crystal	symmetry	system	theory	remark	total magnetic moment per atom [μB/atom]	expt.
MnFe3Ni	Fmm2	-	LDA	-	1.43	-
CsCl-type DyCd	-	(110) surface plane, 10.5 Å film	PBEsol	-	2.31	-
MnFe4Ni5	P4/m	(110) surface, 3.9 Å film	PBEsol+SOC	-	1.83	-
FePdNi4	C2/m	(110) surface plane, 12.8 Å film	HSE06	-	1.17	-
MnCO3	P2/c	(001) surface, 11.6 Å film	vdW-DF-C09	not the ground state	1.00	-
Rh2NiAl	Fm-3m	(110) surface plane, 6.2 Å film	LDA	-	0.22	-
Fe2Al	I4/mmm	-	PBEsol	doubtful: it relaxed to a cell whose proportions differ from the given one's by over 8%	1.17	-
Nb2VSe4	C2/m	(010) surface, 5.2 Å film	r2SCAN	not the ground state; doubtful	0.11	-
YScCr2O8	I-4m2	(100) surface plane, 3.5 Å film	HSE06	-	0.17	-
Zr2VCu3	R-3m	-	HSE06	-	0.16	-
Fe2Co3Ni2	R3m	-	r²SCAN+rVV10	-	1.77	-
MnCo2Ga8	Cmmm	(110) surface plane, 6.4 Å film	HSE06	-	0.58	-
CrGeO4	I41md	(100) surface plane, 9.3 Å film	PBEsol	-	0.33	-
LaScNi2Si2	-	(11-20) thin film, about 8 Å thick (on the ordered crystal's own axes), with Ce for the outermost La	PBEsol	doubtful	0.06	-
RuCo4Ni	Amm2	-	r2SCAN	-	1.42	-
CoAuIn	P3m1	-	v2-sregTM	-	0.39	-
Ti6IrCo	I4/mmm	(100) surface plane, 6.4 Å film	PBEsol	-	0.00	-
Sc2MnNi3	P63/mmc	-	SCAN+rVV10	-	0.61	-
Rh4Co	R-3m	(11-20) surface plane, 7.9 Å film	r2SCAN	-	0.61	-
In2VO5	Cmcm	-	MVS	-	0.12	-
half-Heusler MnRhSb	-	(110) surface plane, 6.4 Å film	r2SCAN	-	1.47	-
FePt2Ni	C2/m	-	rev-vdW-DF2	-	1.17	-
Co4Ni5	I4/mmm	-	r²SCAN+SOC	-	1.20	-
MnCo2Se6	C2/m	-	rVV10	-	0.31	-
CoNiCu	P4mm	-	SCAN+rVV10	-	0.80	-
Fe6Co	R-3m	-	PBEsol+SOC	-	2.24	-
USSe	Pnma	-	HSE06	-	0.67	saturation moment per atom 0.5 μB (magnetisation)
YFe4Sn6	I-42m	(001) surface plane, 14.1 Å film	r2SCAN	-	0.88	-
MoGe2O6	C2/c	(001) surface plane, 7.9 Å film	HSEsol	-	0.07	-
Fe3CoPdNi	Pm	-	GAM	-	1.88	-
ErTiGe	P4/nmm	-	HISS	-	1.23	saturation moment per atom 2.767 μB (polycrystal, in a saturating field, 2 K, magnetisation isotherm up to 7 T)
Cs2InCrI5Cl	I4mm	-	LDA	not the ground state	0.30	-